Computed values

vdW-DF3-opt2 gives post-perovskite CaPtO3 a volume per atom of 11.4 Å³ per atom. As measured, it has a volume of 11.40 Å³/atom (diffraction). r2SCAN+D4 predicts that Co2Si (Pnma) has a volume per atom of 10.3 Å³ per atom. Measurements on Co2Si (Pnma) find a volume of 10.89 Å³/atom (diffraction). PBE predicts that half-Heusler ZrNiSn (F-43m) has a volume per atom of 19.4 Å³ per atom. Experimentally, it has a volume of 19.04 Å³/atom (diffraction). r2SCAN+D4 gives LaCuOS (P4/nmm) a volume per atom of 16.7 Å³ per atom. Measurements on it find a volume of 17.00 Å³/atom (diffraction). r2SCAN0 gives Zn3P2S8 (P-4n2) a volume per atom of 21.4 Å³ per atom. Experiment gives it a volume of 21.31 Å³/atom (diffraction). revPBE gives xenotime YPO4 (I41/amd) a volume per atom of 12.6 Å³ per atom. In experiments on it, the volume is 11.94 Å³/atom (diffraction). BLYP predicts that Ba2B6O9(OH)4 (P21) has a volume per atom of 10.7 Å³ per atom. In the lab, Ba2B6O9(OH)4 (P21) shows a volume of 9.86 Å³/atom (296 K, diffraction). r2SCAN+D3 predicts that orthorhombic Cu2ZnSiS4 has a volume per atom of 17.6 Å³ per atom. As measured, Cu2ZnSiS4 (Pmn21) has a volume of 18.26 Å³/atom (296 K, diffraction). BEEF-vdW gives rock-salt LaN (Fm-3m) a volume per atom of 18.9 Å³ per atom. As measured, LaN (Fm-3m) has a volume of 18.30 Å³/atom (diffraction). HSE06 gives In2Te3 (Imm2) a volume per atom of 37.4 Å³ per atom. As measured, In2Te3 (F-43m) has a volume of 35.18 Å³/atom (diffraction). optB88-vdW predicts that tetragonal SrC2 (I4/mmm) has a volume per atom of 18.9 Å³ per atom. When it is measured, the volume is 19.09 Å³/atom (diffraction). vdW-DF-cx gives antifluorite Na2S (Fm-3m) a volume per atom of 23.6 Å³ per atom. Experiment gives Na2S (Fm-3m) a volume of 23.39 Å³/atom (diffraction).